[r2SCAN+rVV10] vanadium telluride V₂Te₉ [No. 15]: distance to the convex hull = 89 meV atom⁻¹, cohesive energy of the solid = 3.16 eV atom⁻¹, density = 5.97 g/cm3, DFT+SOC formation energy = -0.205 eV atom⁻¹
[DFT (r2SCAN)] T′-samarium copper oxide [No. 139] (remark: without LO-TO splitting): ω_max(Γ) = 531 1/cm [measured: highest zone-centre phonon 534 cm⁻¹ (single crystal, 300 K, infrared reflectance)]
[r2SCAN+rVV10] SiSeS [P21/c], at 300 K: κph = 3.3 W/m-K, lattice thermal conductivity without isotope scattering = 3.4 W/m-K, phonon thermal conductivity κph in grains of size 100 nm = 2.5 W/m-K, lattice thermal diffusivity = 2.3 mm²/s, CV = 1.40 MJ/(m³ K), heat-capacity-weighted relative anharmonic linewidth (% of phonon frequency) = 0.94
[DFT (r2SCAN)] Be₂(BO₃)F [No. 167]: lattice vibrational free energy at 50 K = 117 meV atom⁻¹, lattice vibrational free energy at 100 K = 116 meV atom⁻¹, lattice vibrational free energy at 200 K = 111 meV atom⁻¹, lattice vibrational free energy at 298 K = 102 meV atom⁻¹, lattice vibrational free energy at 600 K = 48 meV atom⁻¹, lattice vibrational free energy at 1000 K = -72 meV atom⁻¹